Calculated properties

crystal	symmetry	system	functional	remark	result	lab value
TiSi5C6	P3m1	-	r2SCAN	-	theoretical largest energy gap near the Fermi level 1.089 eV; theoretical energy separation between the highest filled and lowest empty states 1.089 eV	-
CaPbMo2O8	I-4	neutral O vacancy (site 2 of 2), 24-atom cell	r2SCANh	-	theoretical largest energy gap near the Fermi level 1.873 eV; theoretical energy separation between the highest filled and lowest empty states 1.660 eV	-
Al6PAs2Sb3	#6	-	optB86b-vdW	-	theoretical largest energy gap near the Fermi level 0.604 eV; theoretical energy separation between the highest filled and lowest empty states 0.604 eV	-
21R-SiC	R3m	Al substituting for Si (site 6 of 7), 14.3% Al	revTPSS	-	theoretical largest energy gap near the Fermi level 0.754 eV; theoretical energy separation between the highest filled and lowest empty states 0.000 eV	undoped SiC (21R, R3m): band gap = 2.86 eV (4.2 K, indirect, exciton gap (exciton binding energy not added))
Al2NP	#160	neutral phosphorus-on-aluminum antisite (PAl) (4-fold site), supercell of 28 atoms	r2SCAN0	-	theoretical largest energy gap near the Fermi level 0.762 eV; theoretical energy separation between the highest filled and lowest empty states 0.000 eV	-
rock-salt lithium chloride	#225	zinc substitutional on lithium (ZnLi), 1 of 27 replaced	PBE0	-	theoretical largest energy gap near the Fermi level 4.176 eV; theoretical energy separation between the highest filled and lowest empty states 2.154 eV; total magnetic moment per cell 1 μ_B; max. atomic spin moment ms 0.421 μ_B	undoped LiCl (Fm-3m): band gap = 9.4 eV
ScInSi2O7	C2	neutral O vacancy (site 3 of 4), 33-atom cell	r2SCAN+rVV10	-	theoretical largest energy gap near the Fermi level 3.528 eV; theoretical energy separation between the highest filled and lowest empty states 3.528 eV	-
ZrSiC2	#160	-	HSE06@PBE	-	theoretical largest energy gap near the Fermi level 1.921 eV; theoretical energy separation between the highest filled and lowest empty states 1.921 eV	-
beta-Ga2O3	C2/m	Sn substituting for Ga (4-fold site), 8.33% Sn	PBEsol	-	theoretical largest energy gap near the Fermi level 1.573 eV; theoretical energy separation between the highest filled and lowest empty states 0.000 eV	undoped Ga2O3 (C2/m): band gap = 4.9 eV (bulk)
Se3S	#144	bismuth substitutional on sulfur (BiS), 1 of 9 replaced	PBEsol	-	theoretical largest energy gap near the Fermi level 0.516 eV; theoretical energy separation between the highest filled and lowest empty states 0.000 eV	-
Si2N2O	Cmc21	B substituting for Si, 1 in 12	PBE	-	theoretical largest energy gap near the Fermi level 4.807 eV; theoretical energy separation between the highest filled and lowest empty states 0.039 eV	-
W2S3Se	#25	bismuth substitutional on selenium (BiSe), 1 of 4 replaced	HSE06	doubtful: the k-mesh, or the interpolation on it, may be too coarse	theoretical largest energy gap near the Fermi level 0.880 eV; theoretical energy separation between the highest filled and lowest empty states 0.000 eV; total magnetic moment per cell 0.000 μ_B; max. atomic spin moment ms 0.000 μ_B	-
SrAgAs	#194	magnesium substitutional on silver (MgAg), 1 of 8 replaced	r2SCAN	-	theoretical largest energy gap near the Fermi level 0.252 eV; theoretical energy separation between the highest filled and lowest empty states 0.000 eV	-
InAl3O6	R3	-	PBEsol	-	theoretical largest energy gap near the Fermi level 3.446 eV; theoretical energy separation between the highest filled and lowest empty states 3.446 eV	-
Ga2AlSb3	#8	-	r2SCAN	-	theoretical largest energy gap near the Fermi level 0.581 eV; theoretical energy separation between the highest filled and lowest empty states 0.581 eV	-
Zn4SeS3	P-43m	Ga substituting for Zn, 1 in 16	HSE06	-	theoretical largest energy gap near the Fermi level 1.996 eV; theoretical energy separation between the highest filled and lowest empty states 0.218 eV; total magnetic moment per cell 1 μ_B; max. atomic spin moment ms 0.218 μ_B	-
CdZn5S3Se3	P3m1	-	HSE06	-	theoretical largest energy gap near the Fermi level 1.865 eV; theoretical energy separation between the highest filled and lowest empty states 1.865 eV	-
Mg2CdZnO4	#160	aluminum substitutional on zinc (AlZn), 1 of 4 replaced	PBE	-	theoretical largest energy gap near the Fermi level 1.218 eV; theoretical energy separation between the highest filled and lowest empty states 0.000 eV	-
anatase-type zirconia	-	neutral zirconium-site vacancy (VZr), supercell of 30 atoms	HSE06@PBE	-	theoretical largest energy gap near the Fermi level 3.371 eV; theoretical energy separation between the highest filled and lowest empty states 2.108 eV; total magnetic moment per cell 4 μ_B; max. atomic spin moment ms 0.386 μ_B	undoped ZrO2 (P21/c): band gap = 5.3 eV
LaLiOS	P4/nmm	-	HSE06@PBE	-	theoretical largest energy gap near the Fermi level 4.341 eV; theoretical energy separation between the highest filled and lowest empty states 4.341 eV	-
alpha-silicon nitride	-	neutral silicon-site vacancy (VSi) (site 2 of 2), supercell of 28 atoms	PBEsol	doubtful: the moment doesn't fit the electron count, so bands are partly filled on this k-mesh	theoretical largest energy gap near the Fermi level 2.959 eV; theoretical energy separation between the highest filled and lowest empty states 0.000 eV	undoped Si3N4 (P31c): optical gap = 5.6 eV (powder, diffuse reflectance edge)
MgZn2Te3	Imm2	-	r2SCAN	-	theoretical largest energy gap near the Fermi level 2.115 eV; theoretical energy separation between the highest filled and lowest empty states 2.115 eV	-
w-boron nitride	#186	neutral interstitial hydrogen atom (H_i), supercell of 36 atoms	HSE06@PBE	-	theoretical largest energy gap near the Fermi level 3.224 eV; theoretical energy separation between the highest filled and lowest empty states 2.563 eV; total magnetic moment per cell 1 μ_B; max. atomic spin moment ms 0.150 μ_B	undoped BN (hexagonal, P63/mmc): band gap = 6.4 eV (approximate)
MgHfSi2O7	#5	copper substitutional on magnesium (CuMg), 1 of 4 replaced	HSE06	doubtful	theoretical largest energy gap near the Fermi level 3.861 eV	-
Mg4S3Te	Pm	Bi substituting for Te (site 2 of 2), 1 in 4	PBE0	doubtful	theoretical largest energy gap near the Fermi level 1.203 eV; total magnetic moment per cell 0.000 μ_B; max. atomic spin moment ms 0.000 μ_B	-
GeSnO4	#65	vanadium substitutional on germanium, 1 of 4 replaced	HSE03	-	theoretical largest energy gap near the Fermi level 2.965 eV; theoretical energy separation between the highest filled and lowest empty states 2.965 eV; total magnetic moment per cell 1 μ_B; max. atomic spin moment ms 0.807 μ_B	-
W2SeTe3	#156	-	SCAN	-	theoretical largest energy gap near the Fermi level 0.887 eV; theoretical energy separation between the highest filled and lowest empty states 0.887 eV	-
Sc2GaAlO6	#146	-	PBEsol	-	theoretical largest energy gap near the Fermi level 4.208 eV; theoretical energy separation between the highest filled and lowest empty states 4.208 eV	-
R8 Si	R-3	Ge substituting for Si (site 2 of 2), 1 in 32	HSE06	-	theoretical largest energy gap near the Fermi level 0.268 eV; theoretical energy separation between the highest filled and lowest empty states 0.268 eV	undoped Si (phase not stated): band gap = 1.12 eV (indirect, intrinsic)
Si3CO8	#5	neutral interstitial hydrogen atom (H_i), supercell of 24 atoms	PBE	-	theoretical largest energy gap near the Fermi level 2.751 eV; theoretical energy separation between the highest filled and lowest empty states 1.906 eV	-
niobium iron antimonide	#216	-	PBEsol	-	theoretical largest energy gap near the Fermi level 0.532 eV; theoretical energy separation between the highest filled and lowest empty states 0.532 eV	band gap = 0.41 eV (room-temperature FTIR reflectance)
tetragonal gamma-lithium aluminate	-	zinc substitutional on lithium (ZnLi), x_Zn = 25%	WC	-	theoretical largest energy gap near the Fermi level 3.001 eV; theoretical energy separation between the highest filled and lowest empty states 0.000 eV	-